DFT (r2SCAN) run on Hf₂NiZr (P4/mmm, tetragonal), (110) slab, 11.2 Å thick layer finished: work function = 3.80 eV
hybrid DFT (HSE06) run on Nb₅Ta₆ (C2/m, monoclinic) finished: density of states within about 0.4 eV of the Fermi level = 1.109 states/eV per atom
DFT (r2SCAN) run on VCo3 (Pm-3m), Fe substituting for Co, 1 in 24 (remark: doubtful: the cells may be in different spin or electronic states, so their differences needn't come from the stated change) finished: substitution energy = -1.35 eV
DFT (r2SCAN) run on AlSiCN (P3m1) finished: formation energy = -0.96 eV per atom
DFT (r2SCAN) run on CoMn₃ (I4/mmm, tetragonal) (remark: doubtful: it includes the strain energy of another functional's geometry) finished: formation energy = 0.14 eV per atom
DFT (r2SCAN) run on BBr₂O₃RbZn₂ (R32, rhombohedral), neutral vacant bromine site, supercell size: 36 atoms finished: calculated widest gap near the Fermi level = 2.430 eV, calculated gap between filled and empty levels = 1.057 eV; vs measured: undoped BBr2O3RbZn2 (R32): optical gap = 5.79 eV (UV absorption edge)
optPBE-vdW run on In3GaSeS3 (Pm), Si substituting for In (next to 1 In and 3 S), 1 in 12 (remark: doubtful: it includes the strain energy of another functional's geometry) finished: substitution energy = 1.21 eV
MACE-MPA-0 (machine-learned potential) run on CuGe₂MnY (I4̄m2, tetragonal), neutral vacant copper site, 25-atom simulation cell, with respect to the elemental phases finished: formation energy = 0.74 eV
DFT (r2SCAN) run on GdMnSi (P4/nmm, tetragonal), silicon-site germanium, on 1 of 8 sublattice sites (remark: doubtful: the cell isn't fully relaxed) finished: density of states within about 0.4 eV of the Fermi level = 0.745 states/eV per atom, spin polarisation near the Fermi level = -10.82 %, net spin moment of the cell = 89.11 μB, largest spin moment on one atom = 7.399 μB
DFT (r2SCAN) run on Nb2CSi (P63/mmc), (11-20) surface, 4.8 Å film finished: work function = 4.05 eV
AM05 run on BLaNPt (P4/nmm, tetragonal), lanthanum-site zirconium, on 1 of 8 sublattice sites finished: density of states within about 0.4 eV of the Fermi level = 0.320 states/eV per atom
HISS run on Au₂PdZn₃Zr₃ (P6̄2m, hexagonal), (101̄0) slab, 19.3 Å thick layer finished: density of states within about 0.2 eV of the Fermi level = 0.562 states/eV per atom
DFT-PBEsol run on Y3PS2 (P-3m1), neutral S-on-P antisite, 24-atom cell finished: density of states within about 0.4 eV of the Fermi level = 0.378 states/eV per atom
DFT (r2SCAN) run on Al₃Rh₂Ti, slab cut parallel to the (110) plane, roughly 8 angstroms thick, using the ordered phase's crystallographic axes, outermost aluminum atoms replaced by cobalt (remark: doubtful) finished: density of states within about 0.2 eV of the Fermi level = 0.755 states/eV per atom, spin polarisation near the Fermi level = -32.34 %, largest spin moment on one atom = 2.237 μB
PET-MAD-S 1.6 (machine-learned potential) run on Y3SnGe3 (Cmcm) finished: shear modulus (Hill average) = 42.98 GPa, Young's modulus (Hill average) = 106.0 GPa, highest zone-centre vibration of the computed cell = 207.7 cm⁻¹, energy of mixing from Y3Ge4 and Y3Sn4 in the Cmcm structure = -21.36 meV/atom, Poisson's ratio (Hill average) = 0.233, longitudinal speed of sound in a polycrystal = 4.484 km/s
r2SCAN+D3(BJ) run on HfS₈TaV₂ (P2/m, monoclinic), nanosheet, 1-layer-thick film finished: calculated band gap = 0.00 eV